{"formula": "CuAlTe2", "sg": "R-3m", "xc": "PBE", "mean atomic volume [Å3/atom]": 22.8}
{"formula": "NaCl-type yttrium arsenide", "xc": "LDA", "mean atomic volume [Å3/atom]": 23.1, "experiment": "volume 24.21 Å³/atom (diffraction)"}
{"formula": "SnSi₂O₆", "sg": "C2", "case": "ε_[100] = -1%, uniaxial", "xc": "PBE", "mean atomic volume [Å3/atom]": 14.8}
{"formula": "In₃GaN₄", "sg": "P3m1", "case": "ε_biax = +2% in the (0001) plane", "xc": "PBE", "mean atomic volume [Å3/atom]": 15.4}